Simulation summary

Within r2SCAN+rVV10, Cu16Cd8Sn7RuTe16S16 [Fmm2] is found to have a mean atomic volume of 24.7 Å^3/atom.
L12 PdCu3 was studied in DFT (r2SCAN), where its ρ_calc equals 9.91 g cm⁻³, its energy relative to the most stable decomposition products equals -10 meV atom⁻¹ and its electronic density of states at the Fermi level N(EF) equals 0.37 per eV per atom.
Within DFT (r2SCAN), a (2 1 1)-oriented surface of cubic V3Si is found to have a workfunction of 3.99 eV. When V3Si (A15 (beta-tungsten structure), Pm-3n) is measured, the work function is 4.4 eV ((001) face, previous measurement quoted).
Sc6S5 [R-3m] was studied in DFT (r2SCAN), where its incompressibility equals 95 GPa.
MgGaAlO4 [P4122] was studied in hybrid DFT (HSE06), where its calculated Eg (direct) equals 5.61 eV, its ρ_calc equals 4.56 g cm⁻³ and its energy relative to the most stable decomposition products equals -14 meV atom⁻¹.
alpha-CaF2 was studied in DFT (r2SCAN), where its ρ_calc equals 3.22 g cm⁻³, its energy relative to the most stable decomposition products equals -1359 meV atom⁻¹ and its cohesive energy per atom equals 5.53 eV/atom. When it is measured, the density is 3.18 g/cm³ (cubic, 293 K) and the cohesive energy is 5.35 eV per atom.
Within the study of a defect (r2SCAN+rVV10, against HSE06's band edges), an interstitial Ca atom in Bi2Te3 [C2/m] is found to have an E_f(defect) at EF = (EV + EC)/2 for the most favorable chemical potentials of 1.28 eV and a midgap interstitial formation energy E_form relative to the elemental phase of -2.70 eV.
Within DFT (r2SCAN), the (116) surface of Rh4Be3Si [I4/mmm] is found to have a workfunction of 4.74 eV.
The (210) surface of Ba3MgO [Pm-3m] was studied in r2SCAN+rVV10, where its surface energy equals 0.51 J m-2.
Within DFT (r2SCAN), Au3AsS4 [I-42m] is found to have a mean atomic volume of 22.1 Å^3/atom.
Within r2SCAN+rVV10, a (1 1 0)-oriented surface of Hg4TeSe3 [Pmn21] (remark: perhaps lowered by a distortion) is found to have a surface energy of 0.23 J m-2.
Within DFT (r2SCAN), V3GaC [Cmcm] is found to have a crystal elongation from the Wulff construction of 1.05, a flatness of the equilibrium crystal shape of 1.16, a relative area of the most exposed facet family in the Wulff construction of 40 %, a Wulff-averaged surface energy of 2.433 J m-2, a formation energy E_f of 5 nm NPs of -0.248 eV/atom and a particle sphericity from the Wulff construction of 0.92.
Within r2SCAN+rVV10, Sr2AlGe3 [Pnma] is found to have a formation energy of -0.60 eV/atom.
Within DFT (r2SCAN), Ta4CoNi [I422] is found to have a shear modulus of 79 GPa and a Young's modulus of elasticity of 212 GPa.
Within DFT (r2SCAN), a (1 0 0)-oriented surface of Ho2MgGe2 [P4/mbm] (another cut) is found to have a surface energy of 1.30 J m-2.
Within r2SCAN+rVV10, CdBi2 [Pnnm] is found to have a mean atomic volume of 30.5 Å^3/atom.
CaNi4Sn2 [I4/mcm] was studied in DFT (r2SCAN), where its adsorption energy E_ads of O at the r2SCAN level equals -0.45 eV, its adsorption energy E_ads of C at the r2SCAN level equals 2.47 eV and its r2SCAN-calculated ΔΔE_ads(C − O) equals 2.91 eV.
Within DFT (r2SCAN), a (0 2 1)-oriented surface of Cu2CoO3 [Pmmn] (slab: large) is found to have an adsorption energy E_ads of H at the r2SCAN level of -0.418 eV.
Within r2SCAN+rVV10, TlV5Se8 [Cm] is found to have a formation energy of -0.95 eV/atom.
filled skutterudite BaOs4Sb12 was studied in DFT (r2SCAN), where its average vacancy-set energy equals 2.07 eV.
Within DFT (r2SCAN), MgPd2 [Pnma] is found to have a ρ_calc of 8.59 g cm⁻³, an energy relative to the most stable decomposition products of -12 meV atom⁻¹, a cohesive energy per atom of 3.89 eV/atom and an electronic density of states at the Fermi level N(EF) of 0.20 per eV per atom.
LaNi4Rh [Cmmm] was studied in DFT (r2SCAN), where its shear modulus equals 64 GPa and its Young's modulus of elasticity equals 167 GPa.
Within r2SCAN+rVV10, Ba3Sn4Bi [I4/mcm] is found to have an incompressibility of 32 GPa.
Within G0W0@r2SCAN (with r2SCAN's spin-orbit coupling added), MgHgSe2 [I-42d] is found to have a lowest direct bandgap relative to the fundamental bandgap (one-shot GW with spin-orbit interaction) of 0.00 eV.
Within DFT (r2SCAN), a (11-23)-oriented surface of Sr2Rh3Sn [R-3m] is found to have a workfunction of 3.13 eV.
Within hybrid DFT (HSE06), Mg23Zn8FeTe32 [P-42m] is found to have a calculated bandgap energy of 2.73 eV.
Within r2SCAN+rVV10, a (0 0 1)-oriented surface of Ag2BeSnSe4 [I-42m] is found to have a surface energy of 0.52 J m-2.
Bi24Ga7AsO48 [Cm] was studied in r2SCANh, where its formation energy equals -1.38 eV/atom.
Within r2SCAN+rVV10, Tl2BaSnTe4 [I-42m] is found to have a formation energy of -0.77 eV/atom.
Within DFT (r2SCAN), Lu2Zr2O7 [C2/m] is found to have a ρ_calc of 6.17 g cm⁻³, an energy relative to the most stable decomposition products of 133 meV atom⁻¹ and a cohesive energy per atom of 7.31 eV/atom.
A (1 1 0)-oriented surface of ScRu2Sb [Fm-3m] was studied in DFT (r2SCAN), where its surface energy equals 1.83 J m-2.
GaAlN2 [P3m1] was studied in DFT (r2SCAN), where its electron band mass equals 0.25 mₑ.